Calculated properties

formula & space group & case & method & remark & work function [eV] & experiment \\
\hline
V$_{2}$Al$_{3}$ & P4/m & (110) surface plane, 8.5 Å film & DFT (r2SCAN) & - & 4.05 & - \\
Nb2Co & - & (101) film, about 10 Å thick & DFT (r2SCAN) & - & 4.09 & - \\
lithium monophosphide & P2$_{1}$/c & (010) surface plane, 9.8 Å film & DFT (PBEsol) & - & 4.28 & - \\
LaRuGe & P4/nmm & (100) surface, 17.2 Å film & HISS & - & 3.26 & - \\
NiCu2Al & I-4m2 & (100) surface, 7.2 Å film & hybrid DFT (HSE06) & - & 4.43 & - \\
ZrNbSb & Pnma & (100) surface, 14.7 Å film & optB88-vdW & - & 3.24 & - \\
ordered NiSe$_{0.5}$S$_{1.5}$ & P$\bar{3}$m1 & ultrathin sheet, 2 layers & DFT (r2SCAN) & - & 5.40 & - \\
AlB2-type thorium disilicide & - & (11$\bar{2}$0) surface plane, 12.3 Å film & hybrid DFT (HSE06) & - & 3.63 & - \\
NbMo$_{2}$Se$_{4}$Te$_{2}$ & - & ultrathin sheet & DFT (r2SCAN) & doubtful: the cell's symmetry or starting geometry may have kept it from a lower structure & 5.27 & - \\
Pt$_{2}$ZnGa$_{2}$ & P4/mbm & (100) surface plane, 13.9 Å film & optPBE-vdW & - & 5.01 & - \\
Ru4Rh3 & P63/m & (0001) surface, 4.3 Å film & DFT (r2SCAN) & - & 5.08 & - \\
CoAlCl$_{6}$ & - & neutral cobalt-site vacancy in a sheet, 32-atom cell & DFT (PBEsol) & - & 7.20 & - \\
Y$_{2}$Ni$_{3}$ & Cmce & (110) surface plane, 6.6 Å film & hybrid DFT (HSE06) & - & 3.25 & - \\
WGe2 & I4/mmm & (101) surface, 12.3 Å film & HSEsol & - & 4.99 & - \\
W$_{2}$MoGe$_{3}$Si$_{3}$ & I4mm & (110) surface plane, 6.9 Å film & hybrid DFT (HSE06) & - & 4.36 & - \\
rock-salt indium(II) selenide & Fm$\bar{3}$m & (001) surface plane, 14.5 Å film & DFT (PBEsol) & - & 4.25 & InSe (R3m): work function 4.5 eV ((001) face, XPS secondary-electron cutoff) \\
TaVSi & Pnma & (001) surface plane, 7.8 Å film & SCAN+rVV10 & - & 4.51 & - \\
Mg$_{5}$TiIr$_{6}$ & - & (001)-oriented film, about 13 Å thick ({110} on the underlying cubic axes), with Cd for the outermost Mg & hybrid DFT (HSE06) & - & 4.16 & - \\
MgPd$_{2}$Cu & Fm$\bar{3}$m & (110) surface plane, 10.7 Å film & vdW-DF3-opt2 & - & 4.57 & - \\
La3Zn2 & I4/mmm & (101) surface, 7.3 Å film & HISS & - & 2.98 & - \\
AuAg$_{3}$ & Cmcm & (001) surface plane, 9.4 Å film & TM & doubtful: the k-mesh, or the interpolation on it, may be too coarse & 4.52 & - \\
MnAl$_{2}$Ge & - & (001)-oriented film, about 8 Å thick (on the ordered crystal's own axes), with Tl for the outermost Al & hybrid DFT (HSE06) & doubtful & 3.51 & - \\
TaRu & Cmmm & (100) surface plane, 12.2 Å film & DFT (r2SCAN) & - & 3.91 & - \\
ZrTiN & C2/m & (001) surface plane, 4.9 Å film & DFT (r2SCAN) & - & 3.84 & - \\